First-principles data

r2SCAN meta-GGA run on strontium titanium nitride SrTiN2 [P4/nmm], (100) slab, 17.3 Å film finished: theoretical electronic band gap = 1.42 eV [experimental value: bulk SrTiN2 (P4/nmm): band gap = 1.63 eV (polycrystal, optical absorption edge)]
revTPSS run on strontium zirconium palladium telluride SrZrPdTe3 [P2_1/m], (010) slab, 8.2 Å film finished: conduction band minimum below the vacuum level = 3.77 eV
r2SCAN meta-GGA run on barium zinc silicide BaZn6Si2 [P4/mmm] finished: a-axis lattice constant = 4.166 Å, lattice parameter c = 9.316 Å
DFT (PBEsol) run on barium palladium germanide BaPd4Ge4 [I4/m], (001) slab, 9.5 Å film finished: DOS near EF (about ±0.2 eV) = 0.601 states/eV per atom
PBE0 run on Hf4S3Se7Sn [P3m1], In at the Hf position (site 2 of 4), 1 in 12 (remark: doubtful: a missing or small moment may come from starting with too little spin, or none) finished: theoretical widest gap in the density of states around EF = 1.174 eV, theoretical ε(lowest unoccupied) − ε(highest occupied) = 0.000 eV, net spin magnetization integrated over the cell = 0.000 Bohr magnetons, largest on-site spin moment = 0.000 Bohr magnetons
r2SCAN meta-GGA run on La9Ga4 intermetallic [I4/m], (110) slab, 8.6 Å film finished: DOS near EF (about ±0.2 eV) = 0.919 states/eV per atom
DFT (PBEsol) run on AgBO2 [I-42d], S at the O position, 1 in 16 finished: ΔE_sub = 1.88 eV
DFT (PBEsol) run on Pt4Zn3Ga intermetallic [C2/m], Al at the Ga position, 1 in 4 finished: ΔE_sub = -0.88 eV
MS-PBEl run on Mg2Pd3Zn4 intermetallic [C2/m], (010) slab, 7.8 Å film (remark: doubtful: it includes the strain energy of another functional's geometry) finished: surface formation energy = 1.26 J m⁻²
HISS run on Pb6S2SeTe3 [C2/m] finished: theoretical smallest direct gap = 1.171 eV
DFT (PBEsol) run on zinc arsenide ZnAs2 [P2_1/c] finished: cell volume per atom = 23.0 Å³ per atom [experimental value: volume = 23.29 Å³/atom (diffraction)]
vdW-DF3-opt1 run on Y8PtP3Te4 [R-3m] finished: DOS near EF (about ±0.4 eV) = 0.524 states/eV per atom
r2SCAN meta-GGA run on copper tin bismuth selenide CuSnBiSe3 [P2_1/m], neutral Cu antisite on the Sn site, 24-atom cell finished: net spin magnetization integrated over the cell = 1 Bohr magnetons, largest on-site spin moment = 0.231 Bohr magnetons
LDA (VWN) run on La4InGa2 intermetallic [R-3m], (10-11) slab, 13.4 Å film (remark: doubtful: it includes the strain energy of another functional's geometry) finished: surface formation energy = 0.99 J m⁻²
mBEEF run on Ag3Cu4 intermetallic [R-3m], (11-20) slab, 6.8 Å film (remark: doubtful: it includes the strain energy of another functional's geometry) finished: surface formation energy = 0.93 J m⁻²
HSE06 hybrid DFT run on YScPt2 intermetallic [Fm-3m], (110) slab, 7.1 Å film (remark: doubtful: it includes the strain energy of another functional's geometry) finished: surface formation energy = 1.12 J m⁻²